First-principles data

| Compound | Space group | expt. | Functional | Result |
|---|---|---|---|---|
| NaAuNpSe$_3$ | Cmcm | - | r²SCAN+rVV10 | magnitude of the Np spin magnetic moment with spin-orbit coupling 2.95 μ_B; total spin moment M$_{spin}$ with spin–orbit coupling (SOC) 2.88 μB per formula unit |
| Ba$_2$EuCmO$_6$ | Fm$\bar{3}$m | - | DFT (r2SCAN) | 5p orbital population per Ba atom (occupied states) 5.9; centroid of the occupied Ba 5p PDOS (E$_{VBM}$ = 0) -12.20 eV; 5d orbital population per Eu atom (occupied states) 1.3; centroid of the occupied Eu 5d PDOS (E$_{VBM}$ = 0) -3.18 eV; 4f orbital population per Eu atom (occupied states) 6.2; centroid of the occupied Eu 4f PDOS (E$_{VBM}$ = 0) -0.94 eV |
| CaNi$_4$Al$_8$ | I4/mmm | - | DFT (r2SCAN) | resistivity–mean free path product along the worst axis 22.0 ×10⁻¹⁶ Ω m² |
| LaYPdCu | Amm2 | - | DFT (r2SCAN) | nearest-neighbour Pd–Cu distance 2.79 angstrom; nearest-neighbour Y–Pd distance 2.96 angstrom; nearest-neighbour La–Cu distance 3.01 angstrom |
| Li$_2$CrOsO$_6$ | P2$_1$/c | - | DFT (r2SCAN) | density of states at the Fermi energy including spin-orbit interaction 0.22 per eV per atom; cohesion energy calculated with SO coupling 4.93 eV/atom |
| Rb2CuMnI6 | Cm | - | r²SCAN+U+rVV10 | local magnetic moment on Cu -0.23 μ_B; local magnetic moment on Mn 4.40 μ_B |
| Rb$_2$SrCeS$_4$ | P2/m | - | r²SCAN+rVV10 | average QTAIM charge of Rb 0.80 e; average QTAIM charge of Sr 1.52 e; average QTAIM charge of Ce 1.98 e; average QTAIM charge of S -1.27 e |
| LiMoO$_2$(PO$_4$) | Pbcn | volume = 13.12 Å³/atom (293 K, diffraction) | DFT (r2SCAN) | average volume per atom 13.3 Å3/atom |